DFT results

* fluorite cerium dioxide: PBE volume 13.6 Å^3/atom; vs experimental value: volume 13.20 Å³/atom (diffraction)
* wurtzite aluminium phosphide: PBEsol volume 20.5 Å^3/atom
* SiC2 (silicon dicarbide) in P-3m1, no. 164: non-SCC DFTB (tight binding) volume 9.3 Å^3/atom
* ordered Zn0.25Cd0.75O in P-43m, no. 215: AM05 volume 14.9 Å^3/atom
* HfVO4 in P21, no. 4: PBEsol volume 10.1 Å^3/atom
* Sr3Ta2NbO9 in P-3m1, no. 164: r²SCAN volume 13.1 Å^3/atom
* CsTiBr3 in P63/mmc: PET-OMat-S (machine-learned potential) volume 33.4 Å^3/atom; vs experimental value: volume 32.27 Å³/atom (diffraction)
* marcasite-type ruthenium diantimonide: PET-OMat-S (machine-learned potential) volume 21.8 Å^3/atom; vs experimental value: volume 21.05 Å³/atom (diffraction)
* Na2CaV4O12 in P4/nbm, no. 125: PBE volume 14.7 Å^3/atom
* ordered PdPtSi0.5Ge1.5 in I4mm, no. 107: PET-OMAD-S (machine-learned potential) volume 15.3 Å^3/atom
* K6ZnSe4 in P63mc, no. 186: PET-OMat-S (machine-learned potential) volume 33.4 Å^3/atom
* Hf2Au in I4/mmm, no. 139: PET-MAD-S 1.6 (machine-learned potential) volume 20.2 Å^3/atom; vs experimental value: volume 20.19 Å³/atom (diffraction)
* Y2Sc3InN6 in Cm: PBE volume 12.9 Å^3/atom
* geikielite (magnesium metatitanate) in R-3, no. 148: rigid-ion Morse (force field) volume 10.6 Å^3/atom; vs experimental value: volume 10.25 Å³/atom (diffraction)
* eta-AuSn4 in Ccce: LDA volume 24.3 Å^3/atom; vs experimental value: AuSn4 (Aea2): volume 24.84 Å³/atom (diffraction)
* CsCl-type TaMo: revPBE volume 17.0 Å^3/atom